Simulation summary

According to rMS-RPBEl, InVO₄ [I4₁/a] (+3% [100]/[001] shear strain) has a calculated Eg of 1.97 eV.

According to GW (G0W0 from PBE), B2 IrAl [Pm-3m] (+0.75% biaxial strain in the (111) plane) (remark: doubtful) has a mean density of states in a window of roughly ±0.2 eV centred on EF of 0.243 states/eV per atom and a Fermi-surface average of vF of 4.162 10⁵ m/s.

At the HSE level, SnF2 [P4/nmm] shows a cell volume per atom of 15.1 Å3/atom. Measurements on SnF2 (P212121) find a volume of 18.11 Å³/atom (diffraction).

According to GGA-PBEsol, Nb₂WAl₁₂ [Cm] has a heat of formation of -0.18 eV atom⁻¹.

According to PBEsol+DMFT, NbCo2NiSi5 [P3m1] (+0.5% uniaxial strain along [1-100]) has a largest long-lived d-shell local moment in the paramagnetic state of 0.051 μ_B, a largest equal-time local magnetic moment of any d shell of 1.723 μ_B and a quasiparticle mass renormalisation of 1.093.

At the GGA-PBEsol level, SnHg₃STe₃ [P3m1] (in the unit cell of SnCd₃STe₃) shows a mean NN distance of 2.760 Å and an average Hg-site bond length (4 nearest neighbors) of 2.820 Å.

According to MS-PBEl, A-type Ce₂O₃ (remark: doubtful: the cells may be in different spin or electronic states, so their differences needn't come from the stated change) has a mean density of states in a window of roughly ±0.2 eV centred on EF of 1.447 states/eV per atom.

According to optB88-vdW, La₄In₃ [R-3] has a mean density of states in a window of roughly ±0.4 eV centred on EF of 1.173 states/eV per atom.

According to EAM (force field), Mo₆Al₇ [R-3m] (uniaxial strain ε = -1% along [0001]) (remark: doubtful: it relaxed to a cell whose proportions differ from the given one's by over 8%) has an E_strain of 1.033 meV per atom and an axial stress under uniaxial loading (tensile positive) of -2.022 GPa.

According to GGA-PBEsol, B₂PAs [I-42d] has a conduction-band effective mass of 0.30 m₀.

According to GGA-PBEsol, TaRuN [P4/nmm] has a heat of formation of -0.69 eV atom⁻¹.

At the PET-OMat-S (machine-learned potential) level, Ag₃In₂Sn₂ [I4mm] ((001) in-plane biaxial strain of +2%) shows a cell volume per atom of 23.3 Å3/atom.